Within r²SCAN, ZnAlF5 (Immm) is found to have an energy of formation of -3.28 eV per atom.
GeO2 (I4_1/amd, No. 141) was studied in HSE, where its volume equals 10.3 Å³ per atom. Experiment gives GeO2 (P42/mnm) a volume of 9.20 Å³/atom (diffraction).
CeMnGe (P4/nmm, No. 129) was studied in GGA-PBE, where its volume equals 20.5 Å³ per atom.
Within GGA-PBE, Y2Al3Si2 (C2/m, No. 12) is found to have a volume of 19.2 Å³ per atom. Experimentally, Y2Al3Si2 (C2/m) has a volume of 19.11 Å³/atom (293 K, diffraction).
InSb (P-3m1) was studied in r2SCAN+rVV10, where its volume equals 35.0 Å³ per atom. When InSb (F-43m) is measured, the volume is 33.98 Å³/atom (diffraction).
Within HSE, quartz-type BPO4 (P3121) is found to have an energy of formation of -2.38 eV per atom.
Within GGA-PBE, CsTlPo (P-43m, No. 215) is found to have a density of 6.08 g/cm³ and a cohesive energy of 2.23 eV/atom.
Within HSEsol, Rb2Se2 (P-62m, No. 189) is found to have a net moment of 0.00 μB per atom.
Ba2NiRuO6 (Fm-3m, No. 225) was studied in r²SCAN, where its energy of formation equals -1.99 eV per atom.
BaCu2O2 (C222, No. 21) was studied in r²SCAN, where its energy above competing phases equals 34 meV/atom.
CuAu-ordered AgInSe2 (P-4m2) was studied in r2SCAN+rVV10, where its bulk modulus equals 55 GPa. Measurements on AgInSe2 (chalcopyrite, I-42d) find a bulk modulus of 42 GPa.
CsTl2LaF6 (P-3m1, No. 164) was studied in HSE, where its energy of formation equals -2.96 eV per atom.
Within r2SCAN+rVV10, CuRhSe2 (P-3m1) is found to have a net moment of 0.00 μB per atom.
Within r2SCAN+rVV10, ThTaN3 (Pnma, No. 62) is found to have a volume of 13.0 Å³ per atom.
WSe3Br6 (P-1, No. 2) was studied in r2SCAN+rVV10, where its density equals 4.96 g/cm³, its energy above competing phases equals 23 meV/atom and its cohesive energy equals 2.90 eV/atom.
Cs6Fe4O7Te2 (P-3m1, No. 164) was studied in r2SCAN+rVV10, where its energy of formation equals -1.58 eV per atom.